Ca3Ga3O14Sn2V [#150] was studied in PBEsol, where its enthalpy of formation equals -2.20 eV per atom.

Within r2SCAN, Pt3CuSn6 [R-3m] is found to have a density of states N(E) averaged over approximately EF ± 0.2 eV of 0.313 states/eV per atom.

Within r2SCAN+D3(BJ), tetradecafluoropentacene (C22F14) [#14] (-3% equibiaxial strain in (010)) is found to have a computed band gap of 0.63 eV. Experimentally, C22F14 (P21/c) has a band gap of 2.5 eV (film, 10 nm).

GeSi5 [P3m1] was studied in LDA, where its mean atomic volume equals 19.9 Å³ per atom.

Within r2SCAN+rVV10, MnN2S2 [#164] is found to have a mean atomic volume of 18.7 Å³ per atom.

Ag2CaS4Sn [#121] was studied in mBJ, where its hole effective mass (harmonic mean over directions) equals 0.886 m_0.

Mn3Fe2Co2 [R3m] (-0.5% biaxial strain in the (0001) plane) was studied in r2SCAN, where its density of states N(E) averaged over approximately EF ± 0.2 eV equals 1.405 states/eV per atom, its energy relative to the unstrained structure equals 1.086 meV/atom and its avg. in-plane stress (+ = tension) equals -3.561 GPa.

Within r2SCAN+D4+SOC, C10H11NTe [#2] (2 GPa) is found to have a hole effective mass (harmonic mean over directions) of 2.174 m_0.

AlAu2BaSn [#129] (1 GPa) was studied in r2SCAN, where its unit-cell edge length a equals 4.769 angstrom, its c equals 10.63 angstrom, its crystallographic density Dx equals 9.301 g cm⁻³, its nearest-neighbor distance averaged over all atoms equals 2.829 angstrom, its distance from gold to the closest atom in its first coordination shell equals 2.545 angstrom and its longest Au bond length in the first coordination shell equals 2.920 angstrom.

AlLiMg2Te4 [#121] was studied in HSE06, where its computed band gap equals 3.34 eV.

Nb2O5Sr [#65] was studied in r2SCAN, where its mean atomic volume equals 12.4 Å³ per atom.

Within BEEF-vdW, BiBr6Cs2In [#225] is found to have a mean atomic volume of 44.3 Å³ per atom.

Cr2W5 [#12] (-2.4% equibiaxial strain in (010)) was studied in PBEsol, where its density of states N(E) averaged over approximately EF ± 0.2 eV equals 0.578 states/eV per atom, its energy relative to the unstrained structure equals 32.20 meV/atom and its avg. in-plane stress (+ = tension) equals -14.71 GPa.

AcFeH6Li [#156] (-1.5% [0001] uniaxial strain) was studied in B3LYP, where its computed band gap equals 3.12 eV.

Within MACE-MPA-0 (machine-learned potential), NiRh4Si2 [#166] is found to have an incompressibility of 221 GPa.

Within PBEsol, CdS4Sn3 [#221] (in the unit cell of Sn3ZnS4) is found to have a nearest-neighbor distance averaged over all atoms of 2.795 angstrom and an avg. NN distance at the Cd site (6 neighbors) of 2.795 angstrom.

Mo5W2 [#139] was studied in PBEsol, where its density of states N(E) averaged over approximately EF ± 0.2 eV equals 0.587 states/eV per atom, its Voigt–Reuss–Hill shear modulus equals 134.3 GPa, its aggregate Young's modulus Y (VRH) equals 349.6 GPa, its C11 equals 510.0 GPa, its C12 equals 184.9 GPa and its C13 equals 183.9 GPa.

Al3As3GaSb [#156] was studied in r2SCAN, where its mean atomic volume equals 24.5 Å³ per atom.

Within r2SCAN, spinel ZnGa2O4 [Fd-3m] (+1.6% uniaxial strain along [001]) (remark: doubtful) is found to have a hole effective mass (harmonic mean over directions) of 1.595 m_0.

KS3 [C2] was studied in PBEsol, where its mean atomic volume equals 29.4 Å³ per atom.

Within r2SCAN, CrLiS2 [#12] (6 GPa) is found to have a max. atomic spin moment ms of 2.816 Bohr magnetons. As measured, CrLiS2 (phase not stated) at ambient pressure has an ordered moment of 2.26 μB (for Cr, 4.2 K).

Within SOGGA, Ge7Si2Sn7 [#156] is found to have an enthalpy of formation of 0.07 eV per atom.

C2Ge5SiSn2 [#8] (+2% equibiaxial strain in (001)) was studied in r2SCAN, where its computed band gap equals 0.00 eV.

C3GeSi7Sn [#8] (under biaxial strain of -4.5% in the (001) plane, other dimensions fixed) was studied in r2SCAN, where its density of states N(E) averaged over approximately EF ± 0.4 eV equals 0.154 states/eV per atom, its energy relative to the unstrained structure equals 59.05 meV/atom and its avg. in-plane stress (+ = tension) equals -14.65 GPa.

Within HISS, CuNiP2Sr2 [#187] is found to have a mean atomic volume of 20.2 Å³ per atom.

Within N12-SX, CdHfF6 [R-3] (at 6 GPa) is found to have a computed band gap of 7.87 eV.

Within r2SCAN+rVV10, CdI2O2Sr2 [#12] is found to have a transverse elastic wave velocity in the polycrystal of 1.832 km s⁻¹ and a Debye temperature (elastic) of 207.2 K.

Ba2PdTe [R-3m] was studied in LDA, where its electron effective mass m* equals 0.20 m_0.

Within PBEsol, AgHfBi2Te4 [P2/m] (at 2 GPa) is found to have a mean atomic volume of 27.6 Å³ per atom.

Ba3SSe2 [P-3m1] (-1% biaxial strain in the (11-20) plane) was studied in MACE-MPA-0 (machine-learned potential), where its energy relative to the unstrained structure equals 1.843 meV/atom and its avg. in-plane stress (+ = tension) equals -0.830 GPa.

Within BEEF-vdW, Mo4Ta2W3 [#164] is found to have an enthalpy of formation of -0.12 eV per atom.

Within LDA, FeSi2Ti2 [#127] is found to have a net spin moment of 0.06 μ_B/atom.